crystal & space group & system & method & result & expt. \\
\hline
YPO4 & No. 141 & - & r2SCAN meta-GGA & calculated band gap 0.00 eV & optical gap = 8.55 eV (powder, 7 K, exciton peak in VUV luminescence excitation spectrum) \\
CsAs4N3O6 & No. 191 & shear strain of +1.8% between the [1-100] and [11-20] directions & r2SCAN meta-GGA & calculated band gap 3.19 eV & - \\
BaMgAg2As2O8 & No. 147 & - & r2SCAN meta-GGA & bulk elastic modulus 91 GPa & - \\
NaTiSe4 & No. 14 & (010) biaxial strain, ε = +1% & DFT (PBEsol) & strain energy 0.811 meV/atom; half-trace of the in-plane stress tensor (compression negative) 0.546 GPa & - \\